DFT results

1. Sn4YCsS10 (space group No. 2): r2SCAN+rVV10 cell volume per atom 27.3 Å³ per atom
2. BaGeO6S (space group No. 63): r2SCAN cell volume per atom 13.9 Å³ per atom
3. NiHfAs2 (space group No. 194): r2SCAN+rVV10 cell volume per atom 16.6 Å³ per atom
4. Ni2Cu2O5 (space group No. 12): r2SCAN+U cell volume per atom 9.7 Å³ per atom
5. ScN (space group P63/mmc): r2SCAN cell volume per atom 11.4 Å³ per atom; vs expt.: ScN (Fm-3m): volume 11.39 Å³/atom (diffraction)
6. Zn2PdNb (space group No. 99): r2SCAN cell volume per atom 15.0 Å³ per atom
7. Ti4Cd2N3 (space group No. 164): r2SCAN cell volume per atom 12.7 Å³ per atom
8. Be2Rh3Li14H11 (space group No. 107): r2SCAN cell volume per atom 9.4 Å³ per atom